Simulation summary

AlCu in #123; DFT-LDA; atomic volume: 12.6 Å³/atom; vs experiment: AlCu (C2/m): volume = 14.03 Å³/atom (diffraction)
MnFePtCo₅ in #47, -2.4% uniaxial strain along [001]; DFT-LDA; calculated bandgap: 0.00 eV
Cs in #229, -1.5% biaxial strain in the (111) plane; SevenNet-l3i5 (machine-learned potential) (remark: doubtful: the result may have an error that comes from the set-up or the analysis); strain energy per atom: 0.000 meV/atom; mean in-plane stress σ_∥ (positive = tensile): 0.000 GPa
Pt₂Ni₂GeSi₃ in #6, -0.75% uniaxial strain along [100]; GGA-PBE; longest Ni bond length in the first coordination shell: 2.928 Å; average lateral strain: 0.250 %
anatase TiO₂ in #141; GGA-PBE (remark: doubtful: it includes the strain energy of another functional's geometry); structural energy difference relative to the P21/c form: -65.34 meV/atom
LaCrAsS in P4/nmm; SCAN (remark: doubtful: it includes the strain energy of another functional's geometry); enthalpy of formation: -1.28 eV/atom
HfMoO5 in Pmn21, +2.4% uniaxial strain along [010], other dimensions held; GGA-PBE; calculated E_g (direct): 0.711 eV
corundum V₂O₃ in #167; DFT-LDA; calculated bandgap: 0.00 eV; vs experiment: V2O3 (monoclinic, antiferromagnetic insulator, C2/c): band gap = 0.75 eV (single crystal, optical conductivity)